formula; symmetry; case; functional; result; experiment
Mg3Cd2N; P-3m1; -; r²SCAN; total magnetic moment per atom 0.00 μB/atom; -
MoO3; P21/c, No. 14; -; r2SCAN+D4; ΔH_f -2.10 eV atom⁻¹; MoO3 (molybdite, Pnma): formation enthalpy = -745.2 kJ/mol, or -1.931 eV/atom (298 K)
Na6CdTe4; P-42m, No. 111; -; r2SCAN+rVV10; ε_s 8.4; -
Ba2InO3Br; P4/nmm, No. 129; temperature: 300; r²SCAN; "maximum directional lattice thermal conductivity at 300 K from the Boltzmann transport equation with r2SCAN 2.44 W/mK; lattice thermal conductivity along the least conductive direction at 300 K (r2SCAN) 0.76 W/mK; κ_L,max/κ_L,min (r2SCAN, 300 K) 3.2; Tr(κ_L)/3 of the isotopically pure material at 300 K (BTE, r2SCAN functional) 1.89 W/mK; r2SCAN average phonon linewidth-to-frequency ratio at 300 K 5.8 %; 4-phonon to total scattering rate ratio for heat-carrying modes (phonon BTE, r2SCAN, 300 K) 21 %"; -
MgAgSb; F-43m; -; r²SCAN; V/N 24.6 Å³/atom; MgAgSb (I-4c2): volume = 22.27 Å³/atom (diffraction)
NaAuTe; Cmme; -; r2SCAN, of the electrons alone, at long wavelengths; "double refraction 1.141; refractive index (RI) 2.596"; -
NaPH2S4; Fdd2, No. 43; -; r2SCAN+rVV10; calculated smallest valence-to-conduction band separation at the same k-point 2.97 eV; -
HfZr4C5; I4/m; -; PBEsol, quasi-harmonic to first order; "α_L (directional mean, 300 K, PBEsol) 5.6 ppm/°C; average linear thermal expansion coefficient from 300 to 1000 K calculated with PBEsol 6.7 ppm/°C; PBEsol Grüneisen parameter γ at 300 K 1.56; isochoric thermal pressure coefficient at 300 K calculated with the PBEsol functional 3.91 MPa/K"; -
Lu2O2(CO3); Cmcm, No. 63; -; r2SCAN, of the electrons alone, at long wavelengths; "refractive index (RI) 1.883; double refraction 0.117"; -
CrSBr; I41md, No. 109; -; r2SCAN+rVV10; total magnetic moment per atom 1.00 μB/atom; CrSBr (orthorhombic layered van der Waals, Pmmn): saturation moment per atom = 0.9167 μB (single crystal, in a saturating field, magnetization)
BaNb2O6; P-31m, No. 162; -; rev-vdW-DF2; ΔH_f -3.02 eV atom⁻¹; -
Na2MgSnS4; I-42m, No. 121; -; r²SCAN; ε_s 6.1; -